Ti$_{2}$MoAl in Fm$\bar{3}$m, cubic, (110) surface plane, 4.4 Å film
functional: DFT (PBE)
density of states N(E) averaged over approximately E$_{F}$ ± 0.2 eV: 1.569 states/eV per atom

SnPtS$_{4}$ in P2/m, monoclinic, 2D form, 3 layers
functional: PBE+D3(BJ)
theoretical E$_{g}$: 1.04 eV

GaAlNP in P3m1, trigonal, (11$\bar{2}$0) surface plane, 5.3 Å film
functional: DFT (PBE)
remark: doubtful: it includes the strain energy of another functional's geometry
surface energy γ: 0.64 J/m2

scheelite-type YVO4 in I41/a
functional: SevenNet-l3i5 (machine-learned potential)
atomic volume: 12.3 Å^3/atom
experiment: YVO4 (I41/amd): volume = 13.28 Å³/atom (diffraction)

WC-type niobium(III) nitride in P$\bar{6}$m2, hexagonal, neutral interstitial B (B$_\text{i}$), under -0.8% of biaxial strain in the (0001) plane, 36-atom cell, N-rich
functional: DFT (PBE)
defect formation energy: 4.41 eV

Ta$_{2}$TiC$_{3}$ in C2/m, monoclinic, Ge atom occupying a C lattice site (GeC) (next to 6 Ta), under -0.75% of biaxial strain in the (11-20) plane ({110} on the underlying cubic axes), 1 in 12
functional: DFT (PBE)
density of states N(E) averaged over approximately E$_{F}$ ± 0.4 eV: 0.306 states/eV per atom

Ga$_{3}$Ge$_{2}$ in R$\bar{3}$m, rhombohedral
functional: rev-vdW-DF2
density of states N(E) averaged over approximately E$_{F}$ ± 0.2 eV: 0.426 states/eV per atom

Bi$_{2}$InSbTe$_{6}$ in Pm, monoclinic, 2D form, 2 layers
functional: PBE+D3(BJ)
remark: doubtful
electron affinity (EA): 4.90 eV

Si$_{5}$C$_{3}$Ge$_{2}$ in Cm, monoclinic
functional: r2SCAN meta-GGA
density of states N(E) averaged over approximately E$_{F}$ ± 0.4 eV: 0.115 states/eV per atom

Pt$_{2}$GeSi in Pmma, orthorhombic, (100) surface plane, 4.9 Å film
functional: DFT (PBEsol)
avg. NN distance r$_{NN}$: 2.449 Å
distance between the top and bottom atomic planes of the slab: 2.551 Å
minimum nearest-neighbour distance: 2.431 Å

HfZr$_{2}$N$_{3}$ in C2/m, monoclinic, (100) surface plane, 13.7 Å film
functional: DFT (PBE)
avg. NN distance r$_{NN}$: 2.222 Å
distance between the top and bottom atomic planes of the slab: 11.59 Å
minimum nearest-neighbour distance: 2.132 Å

AuGa$_{2}$, slab model of the (111) surface, about 7 Å thick, with In for the outermost Ga
functional: PBEsol+SOC
theoretical E$_{g}$: 0.00 eV

iron hemiboride in I4/mcm, tetragonal, (101) surface plane, 6.4 Å film
functional: DFT-LDA
density of states N(E) averaged over approximately E$_{F}$ ± 0.2 eV: 0.790 states/eV per atom
degree of spin polarisation around E$_{F}$: -34.50 %
highest spin moment of any atom: 2.671 μ_B

beta-trisilicon tetranitride in P6$_{3}$/m, hexagonal, (0001) surface plane, 7.3 Å film
functional: r2SCAN+rVV10
ionization potential: 6.02 eV

TiSnSe4 in P2/m, As substituting for Se (next to 1 Sn and 2 Ti), 1 in 16
functional: r2SCAN+D3(BJ)
cell length a: 6.043 Å
lattice constant b: 3.786 Å
lattice parameter c: 6.529 Å
average distance from the dopant site to its 3 nearest neighbors: 2.603 Å
relative variation of the volume per atom: 2.964 %

copper indium selenide in P3m1, trigonal
functional: DFT (PBEsol)
lowest Γ-point phonon frequency excluding acoustic modes (imaginary reported as negative): 31.00 cm^-1

Fe$_{3}$Ge in Pm$\bar{3}$m, cubic, (111) surface plane, 4.2 Å film
functional: DFT-LDA
total magnetic moment per atom: 1.82 Bohr magnetons per atom

Hf$_{2}$ZrCN$_{2}$ in I4/mmm, tetragonal
functional: MACE-MPA-0 (machine-learned potential)
atomic volume: 12.0 Å^3/atom

WSSe in P$\bar{3}$m1, trigonal
functional: DFT-LDA
theoretical E$_{g}$: 0.64 eV
experiment: WSSe (P3m1): optical gap = 1.9 eV (film, 1 layer, 0 K, photoluminescence)

NbNiSi in P42/mmc, (101) surface, 9.9 Å film
functional: AM05
remark: doubtful: it includes the strain energy of another functional's geometry
surface energy γ: 1.82 J/m2

lead monoselenide, slab model of the (001) surface, about 9 Å thick, with Sr for the outermost Pb
functional: HSE06 hybrid DFT
ionization potential: 4.48 eV

Be$_{2}$YNbSi$_{2}$ in P$\bar{3}$m1, trigonal, neutral interstitial B (B$_\text{i}$), under +2% of biaxial strain in the (0001) plane (on the ordered crystal's own axes), 24-atom cell, from the pure elements
functional: DFT (PBE)
remark: doubtful: it includes the strain energy of another functional's geometry
defect formation energy: 1.52 eV

FeB4 in Pnnm, (010) surface, 10.5 Å film
functional: DFT-LDA
work function φ: 6.01 eV

B3C6PN2 in P1, S substituting for N (site 2 of 2), 1 in 8
functional: DFT (PBE)
remark: doubtful: it includes the strain energy of another functional's geometry
substitution energy E$_{sub}$: 4.29 eV

CuGaSSe in Cc, monoclinic
functional: DFT (PBEsol)
minimum nearest-neighbour distance: 2.252 Å

W$_{3}$Se$_{5}$S, 2D form
functional: r2SCAN meta-GGA
remark: doubtful: the cell and its end members may not have kept one structure
mixing enthalpy ΔH$_{mix}$ with respect to WS$_{2}$ and WSe$_{2}$ in the same 2D structure: 0.508 meV/atom

AlB$_{5}$N$_{6}$ in P31m, trigonal, neutral B vacancy (VB) (site 2 of 2), 36-atom cell
functional: DFT (PBE)
remark: doubtful
highest spin moment of any atom: 0.251 μ_B

normal spinel magnesium orthostannate
functional: DFT (PBE)
polycrystalline longitudinal elastic wave velocity v$_{l}$: 6.974 km s⁻¹
v$_{t}$ (polycrystal): 3.769 km s⁻¹
Debye temperature derived from elastic moduli: 552.5 K
experiment: longitudinal speed of sound = 6.83 km/s (spinel, polycrystal), transverse speed of sound = 3.91 km/s (spinel, polycrystal)

PdNi5Al6 in C2/m, (001) surface, 18.4 Å film
functional: BLYP
density of states N(E) averaged over approximately E$_{F}$ ± 0.2 eV: 0.437 states/eV per atom

Ga$_{4}$Al$_{2}$Sb$_{3}$As$_{3}$ in Cm, monoclinic, (010) surface plane, 6.3 Å film
functional: DFT (PBEsol)
electron affinity (EA): 4.84 eV

TiNbRu$_{2}$ in P4/mmm, tetragonal, (110) surface plane, 4.3 Å film
functional: DFT (PBEsol)
surface energy γ: 2.42 J/m2

HfN in P63/mmc, neutral Hf vacancy, 36-atom cell
functional: DFT (PBEsol)
average outward movement of the atoms coordinating the defect site: 0.095 Å
maximum change in position of a host atom: 0.098 Å